DFT results

With r2SCAN+rVV10, we obtain for cubic Rb₂TiI₆ in Fm-3m an atomic volume of 40 Å³/atom.

With DFT-r2SCAN, we obtain for tetragonal Zr₃Ni₄As₄ in I-42m an atomic volume of 17 Å³/atom.

Calculations on HfRh2Zn in P4/mmm with DFT-r2SCAN yield an atomic volume of 15 Å³/atom.

With r2SCAN+rVV10, we obtain for Ba2MnInSe5 in Cmc21 an atomic volume of 28 Å³/atom.

With r2SCAN+rVV10, we obtain for monoclinic LaGaSe₂ in P2₁/m an atomic volume of 25 Å³/atom.

Calculations on Au4GaAl in P21/c with DFT-r2SCAN yield an atomic volume of 18 Å³/atom.

Calculations on RbVP2O7 in P21/c with r2SCAN+U yield an atomic volume of 14 Å³/atom. Experimentally, RbVP2O7 (P21/c) has a volume of 13.61 Å³/atom (diffraction).

With DFT-r2SCAN, we obtain for orthorhombic Y₃Zn in Cmcm an atomic volume of 29 Å³/atom.

Calculations on LiIr in P-6m2 with DFT-r2SCAN yield an atomic volume of 13 Å³/atom. As measured, LiIr (P-6m2) has a volume of 13.36 Å³/atom (diffraction).

With DFT-r2SCAN, we obtain for tetragonal BaFe₂C₂ in I4/mmm an atomic volume of 14 Å³/atom.

With DFT-r2SCAN, we obtain for Ag3SbBr2F6 in C2/m an atomic volume of 19 Å³/atom.

Calculations on rhombohedral Tl₃UNp₃S₈ in R-3m with r2SCAN+rVV10 yield an atomic volume of 29 Å³/atom.

Calculations on monoclinic La₃YSc₄O₁₂ in Pm with DFT-r2SCAN yield an atomic volume of 13 Å³/atom.

Calculations on cubic CaMgAuZn in F-43m with DFT-r2SCAN yield an atomic volume of 21 Å³/atom.

With DFT-r2SCAN, we obtain for cubic Mg₃Zr₃N in Fd-3m an atomic volume of 19 Å³/atom.

Calculations on monoclinic NiPt₂Te₆ in C2/m with r2SCAN+rVV10 yield an atomic volume of 26 Å³/atom.

With DFT-r2SCAN, we obtain for tetragonal Sc₂CuIn in P4/mmm an atomic volume of 20 Å³/atom.

With DFT-r2SCAN, we obtain for rhombohedral Na₄Sc₃NpS₈ in R-3m an atomic volume of 21 Å³/atom.

With DFT-r2SCAN, we obtain for PuPdPt2 in P4/mmm an atomic volume of 18 Å³/atom.

Calculations on orthorhombic CsSr₂BiO₅ in Immm with DFT-r2SCAN yield an atomic volume of 18 Å³/atom.

Calculations on orthorhombic CaLa₂Ag in Immm with DFT-r2SCAN yield an atomic volume of 32 Å³/atom.

Calculations on triclinic Zn₂P₄O₁₂·8H₂O in P-1 with DFT-r2SCAN yield an atomic volume of 10 Å³/atom.

With r2SCAN+rVV10, we obtain for monoclinic Zr₂Se₃S₃ in Pm an atomic volume of 23 Å³/atom.

With DFT-r2SCAN, we obtain for trigonal CaLaMg₂In₂ in P-3m1 an atomic volume of 28 Å³/atom.